Computed values

The (0001) surface of Li4Ca2Si2S3 (space group R-3m) was studied in r2SCAN, where its surface energy equals 0.36 J/m^2. tetragonal BaLiN (space group P4_2/mmc, No. 131) was studied in HSE06, where its computed band gap equals 0.30 eV. monoclinic titanium(IV) oxide (space group C2/m, No. 12) was studied in r2SCAN, where its self-trapping energy of the electron polaron equals 0.31 eV, its electron polaron level below the CBM equals 0.91 eV and its Ti-site electron polaron level below the conduction band edge equals 0.91 eV. Within HSE06, Lu2Y2C3 (space group I-4) is found to have a computed band gap of 1.12 eV. The (210) surface of HfMo2 (space group Fd-3m) was studied in r2SCAN, where its surface energy equals 2.99 J/m^2. monoclinic AsSbTe3 (space group C2/m, No. 12) was studied in r²SCAN+rVV10, where its bulk modulus B equals 26 GPa. orthorhombic Al4PdRu3 (space group Pmmm, No. 47) was studied in r2SCAN, where its average volume per atom equals 13.4 A^3/atom. Within HSE06, tetragonal AlInP2 (space group P-4m2, No. 115) is found to have a computed direct band gap of 2.49 eV and a computed energy gap including spin-orbit interaction of 2.20 eV. When Al0.5In0.5P (alloy, F-43m) is measured, the smallest direct gap is 2.61 eV (film, 6e+17 carriers per cm³, p-type cladding layer in laser structure, photoreflectance). When In0.5Al0.5P (zincblende random alloy, F-43m) is measured, the smallest direct gap is 2.6 eV (film, low-temperature optical absorption). tetragonal Be4PoTe3 (space group I-42m, No. 121) was studied in r²SCAN+rVV10, where its ΔEf equals -0.37 eV per atom. Within r²SCAN0, tetragonal Ca15CuO16 (space group I-4m2, No. 119) is found to have an average volume per atom of 13.0 A^3/atom. Rh (space group Cmcm) was studied in r2SCAN, where its ΔEf equals 0.08 eV per atom. Within HSE06, Sr2Ta2O7 (space group Fd-3m) is found to have a computed band gap of 3.08 eV. Measurements on Sr2Ta2O7 (Cmcm) find a band gap of 4.6 eV. Within r²SCAN+rVV10, the (110) surface of YSc2Ge6SbTe12 (space group C2/m) is found to have a surface energy of 0.42 J/m^2. Within r2SCAN, Zr2Ti2C3As (space group P63/mmc) is found to have a modulus of rigidity (G) of 145 GPa and a modulus of elasticity in tension of 351 GPa. Sc2CSe (space group P63/mmc) was studied in r2SCAN, where its average volume per atom equals 16.4 A^3/atom. MgSnSe3 (space group Fddd) was studied in r²SCAN+rVV10, where its ΔEf equals -0.72 eV per atom. Within r²SCAN+rVV10, Ni12GaTe20Cl3 (space group P-3m1) is found to have a density ρ of 6.71 g/cc, an energy above the lowest-energy combination of other phases of 35 meV atom⁻¹, an E_coh of 3.56 eV per atom and a DOS(EF) of 0.47 per eV per atom. Within B3LYP, triclinic AuB16O48Rh15 (space group P-1, No. 2) is found to have a net magnetization of 0.00 Bohr magnetons per atom. monoclinic AuLi5O4 (space group C2/m, No. 12) was studied in PBE0, where its computed direct band gap equals 4.77 eV and its density ρ equals 4.84 g/cc. orthorhombic AsMgNi (space group Pnma, No. 62) was studied in r²SCAN+rVV10, where its modulus of rigidity (G) equals 37 GPa and its modulus of elasticity in tension equals 99 GPa. Within r2SCAN, monoclinic O6PoSr3 (space group P2_1/c, No. 14) (element: O) is found to have an E_f(V_O) at the surface of 0.82 eV. Within r2SCAN, the (110) tetragonal B4LaW4 surface (space group P4_2/n, No. 86) is found to have a work function φ of 2.74 eV. Within HSE06, NaCl-type holmium monosulfide is found to have a density ρ of 8.04 g/cc and an energy above the lowest-energy combination of other phases of -26 meV atom⁻¹. Within r2SCAN, orthorhombic BiCoNi4Sb4 (space group Cmcm, No. 63) is found to have an average volume per atom of 17.5 A^3/atom.